{"formula": "FePd", "sg": "I41/amd", "case": "+0.5% biaxial strain in the (001) plane", "xc": "PET-OMat-S (machine-learned potential)", "volume [Å³ per atom]": 14}
{"formula": "ordered Sn0.4Si0.6", "sg": "R-3m", "xc": "r2SCAN", "lattice constant a [Å]": 4.174, "lattice constant c [Å]": 51.17, "density [g/cm³]": 4.152, "mean distance to the nearest neighbour [Å]": 2.485}
{"formula": "TaMoNiAl", "sg": "F-43m", "xc": "HSE06", "volume [Å³ per atom]": 15}
{"formula": "AuSbO2", "sg": "P2_1/m", "xc": "HSE06", "remark": "doubtful: it relaxed to a cell whose proportions differ from the given one's by over 8%", "calculated band gap [eV]": 2.5}
{"formula": "InAl4P3As2", "sg": "I-4m2", "xc": "PET-MAD-S 1.6 (machine-learned potential)", "remark": "without LO-TO splitting", "highest zone-center phonon [cm⁻¹]": 456}
{"formula": "AuPbAs", "sg": "P3m1", "xc": "PET-OMAD-S (machine-learned potential)", "volume [Å³ per atom]": 24}
{"formula": "L12 VCo3", "xc": "PBEsol+SOC", "density of states within about 0.4 eV of the Fermi level [states/eV per atom]": 1.022}
{"formula": "ordered Al0.25Ga0.75O", "sg": "C2", "xc": "r²SCAN+D4", "lowest optical phonon at the zone centre (negative if imaginary) [cm⁻¹]": 99.09, "mean electronic relative permittivity": 4.255, "long-wavelength refractive index (mean over directions)": 2.063}
{"formula": "Ba2HfS2Se2", "sg": "I4/mmm", "case": "+1.2% biaxial strain in the (001) plane", "xc": "PET-OMat-S (machine-learned potential)", "energy relative to the unstrained cell [meV/atom]": 3.187, "mean in-plane stress, positive in tension [GPa]": 1.413}
{"formula": "YPdP", "sg": "P6_3/mmc", "case": "on the lattice of LaPdP", "xc": "PBEsol", "remark": "without LO-TO splitting", "highest zone-center phonon [cm⁻¹]": 259}
{"formula": "InBiS2", "sg": "P2/c", "xc": "OFR2", "calculated band gap [eV]": 0.0}
{"formula": "Na3SH", "sg": "Pm-3m", "xc": "HSE06", "calculated band gap [eV]": 4.3}
{"formula": "Cd2Zn2SeTe3", "sg": "P-4m2", "xc": "LDA", "elastic constant C13 [GPa]": 45.13, "elastic constant C33 [GPa]": 70.09, "elastic constant C44 [GPa]": 25.85, "Poisson's ratio (Hill average)": 0.336, "longitudinal speed of sound in a polycrystal [km/s]": 3.642, "transverse speed of sound in a polycrystal [km/s]": 1.811}
{"formula": "ScVO4", "sg": "Cmcm", "xc": "r2SCAN", "remark": "without LO-TO splitting", "highest zone-center phonon [cm⁻¹]": 954, "experimental value": "ScVO4 (I41/a): highest zone-centre phonon = 826.1 cm⁻¹ (powder, Raman)"}
{"formula": "rutile GeO2", "case": "+1.6% uniaxial strain along [110]", "xc": "r2SCAN", "volume [Å³ per atom]": 9, "experimental value": "unstrained GeO2 (P42/mnm): volume = 9.22 Å³/atom (diffraction)"}
{"formula": "GaB2P3", "sg": "P3m1", "xc": "TASK", "electron effective mass [electron masses]": 0.32}
{"formula": "NaInTe2", "sg": "R-3m", "xc": "vdW-DF2", "elastic constant C44 [GPa]": 12.56, "Poisson's ratio (Hill average)": 0.275, "longitudinal speed of sound in a polycrystal [km/s]": 2.807, "transverse speed of sound in a polycrystal [km/s]": 1.565, "elastic Debye temperature [K]": 159.8}
{"formula": "FrLuSe2", "sg": "R-3m", "case": "-0.8% biaxial strain in the (10-10) plane", "xc": "r2SCAN", "lowest optical phonon at the zone centre (negative if imaginary) [cm⁻¹]": 45.18, "mean electronic relative permittivity": 5.329, "long-wavelength refractive index (mean over directions)": 2.308}
{"formula": "FrNiH", "sg": "Cmcm", "xc": "PBEsol", "lowest optical phonon at the zone centre (negative if imaginary) [cm⁻¹]": 41.95}
{"formula": "Mo3Al5", "sg": "Cmmm", "xc": "PET-OMAD-S (machine-learned potential)", "volume [Å³ per atom]": 15}
{"formula": "CsGeSb", "sg": "P3m1", "xc": "HSE06", "volume [Å³ per atom]": 36}
{"formula": "NbTe2", "sg": "R3m", "xc": "rVV10", "lowest optical phonon at the zone centre (negative if imaginary) [cm⁻¹]": 92.35}
{"formula": "YSc2InN4", "sg": "P-42m", "xc": "PBEsol", "static dielectric constant": 13}
{"formula": "rutile SnO2", "case": "+3.6% biaxial strain in the (110) plane, other dimensions held", "xc": "HSE06", "calculated band gap [eV]": 1.9, "experimental value": "unstrained SnO2 (tetragonal, P42/mnm): band gap = 3.6 eV"}
{"formula": "In3AlO6", "sg": "P-6m2", "case": "-0.8% uniaxial strain along [11-20]", "xc": "DD-r²SCANH", "calculated band gap [eV]": 3.6}
{"formula": "RhPdCuAl", "sg": "F-43m", "case": "at 12 GPa", "xc": "PET-MAD-S 1.6 (machine-learned potential)", "remark": "without LO-TO splitting", "highest zone-center phonon [cm⁻¹]": 319}
{"formula": "Li2AlInSe4", "sg": "I-4", "xc": "PET-OMAD-S (machine-learned potential)", "lowest optical phonon at the zone centre (negative if imaginary) [cm⁻¹]": 63.99}
{"formula": "ordered Sn0.25Si0.75", "sg": "P-3m1", "case": "on the lattice of GeSi3", "xc": "LDA", "remark": "without LO-TO splitting", "highest zone-center phonon [cm⁻¹]": 539}
{"formula": "LaGaSe2", "sg": "Pmn21", "xc": "r2SCAN", "calculated smallest direct gap [eV]": 2.006}
{"formula": "BaMg2Cu2", "sg": "I4/mmm", "case": "-1.5% uniaxial strain along [001]", "xc": "LDA", "volume [Å³ per atom]": 22}
{"formula": "Ag3Au2Zn", "sg": "P4/mmm", "xc": "PBEsol", "calculated band gap [eV]": 0.0}
{"formula": "La2In3Sn", "sg": "Cm", "xc": "r2SCAN", "density of states within about 0.2 eV of the Fermi level [states/eV per atom]": 0.607, "Drude plasma energy (mean over directions) [eV]": 2.645, "resistivity times mean free path, ρλ (mean over directions) [10⁻¹⁶ Ω m²]": 28.68}